Calculated properties

rhombohedral In2NAs (R3m); DFT-LDA; average DOS within approximately ±0.2 eV of the Fermi level: 0.182 states/eV per atom; average Fermi velocity: 3.868 10⁵ m/s
orthorhombic hafnium zirconium titanium nitride (HfZr2TiN4) (Pmm2), (001) in-plane biaxial strain of +2%, no out-of-plane cell relaxation; GGA-PBEsol (remark: doubtful: the k-mesh, or the interpolation on it, may be too coarse); average DOS within approximately ±0.2 eV of the Fermi level: 0.304 states/eV per atom
monoclinic HfSnTe3S (Pm), applied [010]–[100] shear of +4.5%; PBE+D3(BJ) (remark: doubtful); average DOS within approximately ±0.2 eV of the Fermi level: 0.266 states/eV per atom
L12 Fe3Pt (Pm-3m), +1.2% biaxial strain in the (001) plane; WC; average DOS within approximately ±0.2 eV of the Fermi level: 1.088 states/eV per atom; average Fermi velocity: 3.218 10⁵ m/s; spin polarisation near the Fermi level: -53.41 %; maximum local spin moment: 2.729 Bohr magnetons; vs measured: unstrained Fe3Pt (Pm-3m): ordered moment = 2.7 μB (for Fe)
orthorhombic tantalum titanium silicide (TaTi3Si4) (Pmm2), constrained to the ZrTi3Si4 lattice; GGA-PBEsol; average DOS within approximately ±0.2 eV of the Fermi level: 0.637 states/eV per atom
TaPbPCl, nanosheet; GGA-PBE; average DOS within approximately ±0.2 eV of the Fermi level: 0.314 states/eV per atom
Ni2B (I4/mcm), on the lattice of Fe2B; DFT-LDA (remark: doubtful); average DOS within approximately ±0.2 eV of the Fermi level: 0.636 states/eV per atom
AlInAu2Sb4 (P222); GGA-PBEsol; average DOS within approximately ±0.2 eV of the Fermi level: 0.504 states/eV per atom
tetragonal Nb-Mo compound NbMo3 (P4/mmm); r²SCAN; average DOS within approximately ±0.2 eV of the Fermi level: 0.451 states/eV per atom; average Fermi velocity: 7.755 10⁵ m/s
trigonal Pb4C3Ge (P3m1); rev-vdW-DF2; average DOS within approximately ±0.2 eV of the Fermi level: 0.301 states/eV per atom
OsIrSe4 (P2/m); rVV10; average DOS within approximately ±0.2 eV of the Fermi level: 0.996 states/eV per atom
Li2MgSb (P63/mmc); GGA-PBE; average DOS within approximately ±0.2 eV of the Fermi level: 0.462 states/eV per atom
TiMo3CN3 (P3m1), +3.38% shear strain between [1-100] and [0001]; r²SCAN; average DOS within approximately ±0.2 eV of the Fermi level: 0.310 states/eV per atom; E_strain: 8.406 meV atom⁻¹; shearing stress: 7.895 GPa
Co7Pd3 (P3m1), -0.5% uniaxial strain along [1-100]; GGA-PBE; average DOS within approximately ±0.2 eV of the Fermi level: 0.938 states/eV per atom; spin polarisation near the Fermi level: -67.18 %; maximum local spin moment: 1.898 Bohr magnetons; E_strain: 0.219 meV atom⁻¹; stress along the uniaxial loading direction (positive for tension): -1.121 GPa
Pb5C3Ge2 (R3m); DFT-LDA; average DOS within approximately ±0.2 eV of the Fermi level: 0.275 states/eV per atom
tetragonal titanium tungsten oxide (TiWO4) (I-4m2), biaxially strained by -1.5% in the (001) plane; GGA-PBEsol; average DOS within approximately ±0.2 eV of the Fermi level: 0.270 states/eV per atom; E_strain: 12.26 meV atom⁻¹; half-trace of the in-plane stress tensor (compression negative): -12.35 GPa
Nb2Ti3N5 (I4/mmm), +3% uniaxial strain along [100]; rSCAN; average DOS within approximately ±0.2 eV of the Fermi level: 0.454 states/eV per atom
rock salt ScP (Fm-3m); LDA+SOC; average DOS within approximately ±0.2 eV of the Fermi level: 0.132 states/eV per atom
tetragonal Fe-Co-Pt compound FeCoPt (I4mm), constrained to the FeCoNi lattice; DFT-LDA; average DOS within approximately ±0.2 eV of the Fermi level: 1.591 states/eV per atom; average Fermi velocity: 2.944 10⁵ m/s; spin polarisation near the Fermi level: 24.74 %; maximum local spin moment: 0.853 Bohr magnetons
cubic tungsten silicide (WSi2) (Fm-3m); GGA-PBE; average DOS within approximately ±0.2 eV of the Fermi level: 0.812 states/eV per atom; relative energy vs. the P6222 polymorph: 791.6 meV atom⁻¹
rhombohedral Fe-Sn compound Fe3Sn2 (R-3m); GGA-PBEsol; average DOS within approximately ±0.2 eV of the Fermi level: 0.559 states/eV per atom; spin polarisation near the Fermi level: 9.56 %; maximum local spin moment: 2.056 Bohr magnetons; vs measured: ordered moment = 2.1 μB (single crystal, for Fe, 5 K, saturation magnetization per Fe)
BaFe2P2 (I4/mmm); PW91; average DOS within approximately ±0.2 eV of the Fermi level: 0.503 states/eV per atom
3R-NbS2, applied [0001]–[11-20] shear of +2.25%; MS2; average DOS within approximately ±0.2 eV of the Fermi level: 0.851 states/eV per atom; average Fermi velocity: 2.438 10⁵ m/s
hexagonal niobium molybdenum arsenide (NbMoAs2) (P-6m2), applied [1-100]–[11-20] shear of +1.2%; PBE+SOC; average DOS within approximately ±0.2 eV of the Fermi level: 0.716 states/eV per atom